First-principles data

With PET-MAD-S 1.6+D3(BJ) (machine-learned potential), we obtain for BeCd₃Zn₆S₁₀ (Pm, #6) (remark: without LO-TO splitting) a highest optical phonon frequency at Γ of 568 cm⁻¹.
With DFT-PBEsol, we obtain for La₂Y₃ScO₉ (P3m1, #156) an average electron effective mass of 1.62 m_0.
With DFT-PBEsol, we obtain for Pb7Bi3O2 (I4/mmm) a softest optical mode frequency at q = 0 (negative if unstable) of -35.12 cm⁻¹.
Calculations on TaMoAsSb (Imm2, #44) with DFT-r2SCAN yield a theoretical density of 10.50 g/cm^3, an average nearest-neighbor distance of 2.640 angstrom, a unit-cell edge length a of 3.467 angstrom, a lattice constant b of 3.557 angstrom, a c-axis length of 12.15 angstrom and a ⟨d⟩ from the Sb site to its 6 NNs of 2.763 angstrom.
In the lab, C10H7F2N3O (P-1) at ambient pressure shows a volume of 10.66 Å³/atom (294 K, diffraction). Calculations on C₁₀H₇F₂N₃O (P1̄, #2) (at 0.5 GPa) with SevenNet-0+D3(BJ) (machine-learned potential) yield a volume per atom of 10 Å³/atom.
Calculations on C₅H₅Cl₃Zr (P2₁/m, #11) (at 1.5 GPa) with r2SCAN+D3(BJ) yield an average electron effective mass of 1.77 m_0.
Calculations on Te₂BiAsCl₂ (Cm, #8) with HSE06+D3(BJ) yield a calculated smallest valence-to-conduction band gap at the same k-point of 1.383 eV.
With PET-OMat-S (machine-learned potential), we obtain for B₄P₃As (I4̄2m, #121) a softest optical mode frequency at q = 0 (negative if unstable) of 255.7 cm⁻¹.
With MACE-MPA-0 (machine-learned potential), we obtain for CrCo (Pnma, #62) a relative total energy (P4/mmm phase taken as zero) of 41.08 meV/atom.
Calculations on NaPdAu₃C₆N₆ (P312, #149) (at 16 GPa) with DFT-r2SCAN (remark: doubtful: the average over energy may be far from the value at the Fermi level itself, and can even change the other way) yield a density of states within about 0.4 eV of the Fermi energy of 0.331 states/eV per atom.
With MACE-MPA-0 (machine-learned potential), we obtain for TaNbRu₂Ni₄ (Pmm2, #25) (remark: without LO-TO splitting) a highest optical phonon frequency at Γ of 232 cm⁻¹.
Calculations on Sr₂HgAsSb (Cmc2₁, #36) ((001) in-plane biaxial strain of +0.5%) with GW (G0W0@r2SCAN) yield a calculated band gap of 0.4 eV.
With r2SCAN+rVV10, we obtain for SnC6Si (Amm2) (+2% uniaxial strain along [010]) a unit-cell edge length a of 2.528 angstrom, a lattice constant b of 7.457 angstrom, a c-axis length of 13.45 angstrom, a theoretical density of 2.866 g/cm^3, an average nearest-neighbor distance of 1.543 angstrom and a minimum distance from Sn to its nearest neighbors of 2.216 angstrom.
Calculations on Sc4GaC2Bi (P-6m2) with DFT-HSE06 yield a volume per atom of 18 Å³/atom.
With DFT-r2SCAN, we obtain for BaLa₂SnO₆ (R3̄, #148) a formation energy per atom of -3.0 eV/atom.
Calculations on SrCaGeO4 (Cmcm) with mBJ (remark: doubtful) yield a reciprocal of the direction-averaged inverse hole effective mass of 1.657 m_0.
Calculations on Nb₂TaMo (Fm3̄m, #225) (lattice parameters set to Nb₂WMo values) with DFT (LDA) yield a density of states within about 0.2 eV of the Fermi energy of 0.974 states/eV per atom and an average band velocity magnitude at EF of 6.407 10⁵ m/s.
With DFT-r2SCAN, we obtain for K6O2ClBr (Cmmm) a reciprocal of the direction-averaged inverse hole effective mass of 1.511 m_0.
With DFT-PBEsol, we obtain for Y₄AsP₂Se (P2/m, #10) a density of states within about 0.2 eV of the Fermi energy of 0.209 states/eV per atom, a shear modulus (VRH average) of 59.98 GPa, an E_VRH of 147.0 GPa, an isotropic Poisson ratio (VRH) of 0.225, a speed of sound (longitudinal, polycrystalline) of 5.686 km s⁻¹ and a transverse elastic wave velocity in the polycrystal of 3.387 km s⁻¹.
Calculations on Ir₂HgGa (Fm3̄m, #225) with PET-MAD-S 1.6 (machine-learned potential) yield a softest optical mode frequency at q = 0 (negative if unstable) of 98.05 cm⁻¹.
With DFT-PBEsol, we obtain for Ir2PtNi (P4/mmm) a density of states within about 0.2 eV of the Fermi energy of 1.242 states/eV per atom and an average band velocity magnitude at EF of 3.649 10⁵ m/s.
With OFR2, we obtain for AlNb₄Mo₅ (P4/mmm, #123) a density of states within about 0.2 eV of the Fermi energy of 0.817 states/eV per atom.
With DFT (LDA), we obtain for GaAlPSb (P4̄m2, #115) (remark: doubtful: it includes the strain energy of another functional's geometry) a formation energy per atom of -0.2 eV/atom.
With PET-MAD-S 1.6+D3(BJ) (machine-learned potential), we obtain for C2H6Cl2SO (P21) (at 2 GPa) a softest optical mode frequency at q = 0 (negative if unstable) of 42.23 cm⁻¹.